HSE06 hybrid DFT run on CsTaV2O8 (space group P21/m) finished: calculated smallest direct gap = 4.27 eV
VASP (PBEsol with hybrid band edges) run on 10^15.4 cm⁻³ B-doped Si–5 at.% Ge grown at a temperature of 700 °C (remark: an upper limit) finished: common logarithm of the compensating charge per cubic centimetre = 12
HSE06 hybrid DFT run on PbBrCl3 (space group I4mm, no. 107) finished: calculated smallest direct gap = 1.25 eV
DFT (PBE) run on KCu4Se3 (space group P4/mmm, no. 123) finished: calculated band-gap energy = 0.00 eV [experiment: band gap 0 eV (metallic, no gap)]
r2SCAN meta-GGA run on ThNF (space group R-3m, no. 166) finished: crystallographic density D_x = 9.34 g/cc, energy relative to competing phases = -121 meV/atom, E_coh = 7.00 eV per atom
r2SCAN meta-GGA run on BaCdZnO3 (space group Pmmn, no. 59) finished: net magnetization = 0.00 μB per atom
r2SCAN+rVV10 run on GeRu2Mo4Se8 (space group P-1) finished: calculated band-gap energy = 0.00 eV
DFT (PBE) run on TiN-gated stack (high-k: 1.8 nm HfO2, IL: 0.4 nm SiO2) incorporating 3 N (O plane) and 4 Re (contact plane) finished: ideal work of separation = 6.19 J/m2